DFT results

We ran DFT (PBEsol) on monoclinic Mn2FePtNi8 (space group Cm) (under biaxial strain of +1.6% in the (100) plane) and found that its a is 8.616 Å, its lattice constant b is 5.111 Å, its c is 6.245 Å, its ρ_calc is 10.03 g/cc, its average nearest-neighbour interatomic distance is 2.481 Å and its minimum first-shell distance around Pt is 2.499 Å. When monoclinic Y6As2Sb3Bi (space group C2/m) is calculated with r2SCAN meta-GGA, the a is 18.80 Å, the lattice constant b is 4.307 Å, the c is 8.649 Å, the ρ_calc is 6.128 g/cc, the average nearest-neighbour interatomic distance is 2.985 Å and the ∠(a, c) of the conventional cell is 103.3 deg. When tetragonal Mn8Ge (space group I4/mmm) (under biaxial strain of -0.8% in the (001) plane) is calculated with r2SCAN meta-GGA, the a is 7.391 Å, the c is 3.548 Å, the ρ_calc is 8.775 g/cc, the average nearest-neighbour interatomic distance is 2.351 Å, the minimum first-shell distance around Mn is 2.308 Å and the first-shell Mn bond distance (max.) is 2.610 Å. We ran r2SCAN meta-GGA on monoclinic Ag5SbS4 (space group C2/m) (uniaxial [100] strain of +1%) and found that its a is 16.21 Å, its lattice constant b is 3.901 Å, its c is 6.562 Å, its ρ_calc is 6.502 g/cc, its average nearest-neighbour interatomic distance is 2.576 Å and its minimum first-shell distance around S is 2.497 Å. Experiment gives unstrained Ag5SbS4 (stephanite, Cmc21) a density of 6.28 g/cm³ (single crystal, X-ray density, X-ray diffraction). When ZrTiTe4 (space group P2/m) is calculated with r2SCAN+D3(BJ), the a is 6.596 Å, the lattice constant b is 3.888 Å, the c is 6.738 Å, the ρ_calc is 6.242 g/cc, the average nearest-neighbour interatomic distance is 2.806 Å and the ∠(a, c) of the conventional cell is 90.00 deg. Measurements on it find c = 6.55 Å (X-ray diffraction, on the paper's own axes). We ran rev-vdW-DF2 on PH3 (space group Ama2) (remark: doubtful) and found that its a is 6.739 Å, its lattice constant b is 7.689 Å and its c is 4.289 Å. When trigonal ZnSbAs (space group P3m1) is calculated with r2SCAN meta-GGA, the a is 3.876 Å, the c is 4.977 Å, the ρ_calc is 6.720 g/cc, the average nearest-neighbour interatomic distance is 2.707 Å, the minimum first-shell distance around Sb is 2.840 Å and the first-shell Sb bond distance (max.) is 2.888 Å. When tetragonal USb2 (space group P4/nmm) (uniaxial [110] strain of +1%) is calculated with DFT (PBEsol), the a is 4.273 Å, the c is 8.487 Å, the ρ_calc is 10.32 g/cc, the average nearest-neighbour interatomic distance is 3.045 Å, the minimum first-shell distance around U is 3.065 Å and the first-shell U bond distance (max.) is 3.212 Å. As measured, unstrained USb2 (P4/nmm) has a = 4.283, c = 8.758 Å. As measured, unstrained USb2 (tetragonal, P4/nmm) has a density of 10.04 g/cm³. When orthorhombic MoRu3Ni2 (space group Amm2) (uniaxial [100] strain of +2%) is calculated with r2SCAN meta-GGA, the a is 4.327 Å, the lattice constant b is 2.664 Å, the c is 13.61 Å, the ρ_calc is 10.94 g/cc, the average nearest-neighbour interatomic distance is 2.587 Å and the minimum first-shell distance around Mo is 2.557 Å. When monoclinic C4HClN2S2 (space group P21/c) (external pressure of 1.5 GPa) is calculated with r2SCAN+D3(BJ), the a is 7.341 Å, the lattice constant b is 10.72 Å, the c is 7.605 Å, the ρ_calc is 2.020 g/cc, the average nearest-neighbour interatomic distance is 1.350 Å and the minimum first-shell distance around C is 1.082 Å. When tetragonal Nd2MnReSn2 (space group P-4m2) (external pressure of 3 GPa) is calculated with DFT (PBEsol) (remark: doubtful), the a is 4.368 Å, the c is 7.056 Å, the ρ_calc is 9.463 g/cc, the average nearest-neighbour interatomic distance is 2.826 Å, the minimum first-shell distance around Mn is 2.698 Å and the first-shell Mn bond distance (max.) is 2.698 Å. When Mg3SnF2 (space group Cmcm) (at 1 GPa) is calculated with r2SCAN meta-GGA, the a is 7.958 Å, the lattice constant b is 10.44 Å, the c is 4.751 Å, the ρ_calc is 3.863 g/cc, the average nearest-neighbour interatomic distance is 2.208 Å and the average first-shell bond length around the Mg site is 2.061 Å.